1. BiIn2GaS6 (bismuth indium gallium sulfide) (R3): BLYP (remark: doubtful: it includes the strain energy of another functional's geometry) formation energy -0.38 eV per atom
2. Sc2Sb2SeTe5 (Cm): DFT-PBEsol volume 29.6 Å³ per atom
3. CuInSe2 (copper indium selenide), isolated sheet: SCAN electron affinity 4.04 eV
4. K2MgH4 (I4/mmm), +3.6% biaxial strain in the (001) plane: DFT-r2SCAN lowest optical phonon at the zone centre (negative if imaginary) 104.5 cm⁻¹, mean electronic relative permittivity 2.931, long-wavelength refractive index (mean over directions) 1.712, birefringence (extraordinary less ordinary index) -0.045
5. V6GeSi (Pm-3), +0.5% uniaxial strain along [001]: PET-OMat-S (machine-learned potential) volume 13.3 Å³ per atom
6. Cu-Ni-Al compound Cu2NiAl (Fm-3m): DFT-PBE volume 12.1 Å³ per atom
7. GeSi2 (P3m1), -1% uniaxial strain along [0001]: GW (G₀W₀@PBE) calculated band gap 0.82 eV
8. GaB3N2As2 (Amm2): WC calculated band gap 0.00 eV
9. In3GaSe4 (indium gallium selenide) (P3m1): HSE06@PBE calculated band gap 0.95 eV
10. ScB7N8 (Cm): PET-MAD-S 1.6+D3(BJ) (machine-learned potential) volume 9.4 Å³ per atom
11. In2AlSb3 (indium aluminum antimonide) (I-4m2), -0.5% biaxial strain in the (001) plane: DFT-r2SCAN energy relative to the unstrained cell 0.354 meV/atom, mean in-plane stress, positive in tension -0.348 GPa
12. wurtzite GaP, -1% biaxial strain in the (0001) plane: PET-MAD-S 1.6 (machine-learned potential) volume 19.9 Å³ per atom [experimental value: unstrained GaP (F-43m): volume 20.24 Å³/atom (diffraction)]
13. CdZnS2 (cadmium zinc sulfide) (P3m1), at 6 GPa: DFT-PBE volume 21.1 Å³ per atom
14. Mg5Zn2O7 (magnesium zinc oxide) (R-3m): rigid-ion Morse (force field) lowest optical phonon at the zone centre (negative if imaginary) 82.81 cm⁻¹
15. ScGaN2 (R-3m): DFT-PBEsol calculated band gap 1.35 eV
16. Bi5SbS9, isolated sheet: DFT-PBE mean distance to the nearest neighbour 2.748 Å, height between the outermost atoms 6.623 Å, lattice constant a 6.990 Å, mean distance from the S site to its first shell of neighbours 2.863 Å